Computed values

## Pt6MoNb (P4/mmm, no. 123), (001)-plane biaxial strain: -1%
LDA (VWN) results
computed VBM–CBM gap: 0.00 eV

## Ag2MgSiTe3S (P1, no. 1)
PBEsol results
volumetric mass density: 5.127 g/cm^3
avg. NN distance rNN: 2.433 Å
lattice parameter a: 6.109 Å
lattice parameter b: 6.116 Å
unit-cell parameter c: 7.241 Å
d_avg (Mg site to first-shell neighbours): 2.452 Å

## ZnO (Pm-3m)
revTPSS results
volume per atom: 9.3 Å³ per atom
lab value: ZnO (P63mc): volume 11.90 Å³/atom (293 K, diffraction)

## Cu7Ag (P-6m2, no. 187), under 12 GPa pressure
PBEsol+D3(BJ)+SOC results
near-Fermi-level density of states (DOS, window half-width ≈ 0.2 eV): 0.315 states/eV per atom

## SnAuSb (F-43m, no. 216)
HSE06 results
mean magnitude of the group velocity on the Fermi surface: 7.266 10⁵ m/s

## CoIr2Nb (Ama2, no. 40)
r2SCAN results
volume per atom: 14.0 Å³ per atom

## Al4OsLa (Pmma, no. 51)
HSE06 results
remark: doubtful: it includes the strain energy of another functional's geometry
heat of formation: -0.64 eV per atom

## CoRu3MoTi3 (P4mm, no. 99)
r2SCAN results
near-Fermi-level density of states (DOS, window half-width ≈ 0.2 eV): 0.403 states/eV per atom
DOS spin polarization near EF: 17.98 %
largest on-site spin moment: 1.764 μ_B

## AlAu5 (P4/mmm, no. 123), (001)-plane biaxial strain: -0.8%
r2SCAN results
strain component in the direction normal to (001): 0.930 %

## Cu6TiY2 (P6/mmm, no. 191)
r2SCAN+D3(BJ)-ATM+SOC results
remark: doubtful
near-Fermi-level density of states (DOS, window half-width ≈ 0.2 eV): 0.844 states/eV per atom

## ZnRbCsH4 (Cmcm, no. 63)
r2SCAN results
computed VBM–CBM gap: 1.96 eV

## CoFeNi2 (I-4m2, no. 119)
HSE03 results
computed VBM–CBM gap: 0.00 eV

## LiNi2Mn (Fm-3m, no. 225)
MACE-MPA-0 (machine-learned potential) results
lowest ω_opt(Γ) (< 0 if imaginary): 170.2 cm-1

## BaAsP2 (P-1, no. 2)
GW (G₀W₀@r2SCAN) results
computed VBM–CBM gap: 1.20 eV

## InBN2 (R3m, no. 160)
PBEsol results
volume per atom: 10.4 Å³ per atom

## AgGdS2 (R-3m, no. 166)
ωB97X results
total magnetic moment per atom: 1.75 Bohr magnetons per atom

## Hf2PtS6 (C2/m), at 6 GPa
rVV10 results
hole effective mass (harmonic mean over directions): 0.981 m0

## AlRbP (C2/m, no. 12), uniaxial strain ε = -1.6% along [010]
HSE06 results
volume per atom: 25.7 Å³ per atom

## CdMnSc2C (P4/mmm, no. 123)
LDA results
remark: not the ground state; doubtful
B0: 142 GPa

## Sr2TaNbN2O4 (P4cc), at 5 GPa
HSE06 results
(V − V0)/V0: -3.437 %

## NiTiSi4 (F222, no. 22)
HSE06 results
near-Fermi-level density of states (DOS, window half-width ≈ 0.2 eV): 0.375 states/eV per atom

## C6H6In2F2S4 (P-1, no. 2), under 1 GPa pressure
LDA results
effective mass of electrons: 0.69 m0

## SnNiAuAg (P3m1, no. 156), under 5 GPa pressure
HSE06 results
near-Fermi-level density of states (DOS, window half-width ≈ 0.2 eV): 0.265 states/eV per atom

## CoFe2Ge (F-43m, no. 216)
MS-B86bl results
total magnetic moment per atom: 1.26 Bohr magnetons per atom
lab value: saturation moment per atom 1.35 μB (polycrystal, 5 K, SQUID magnetometry at 5 T)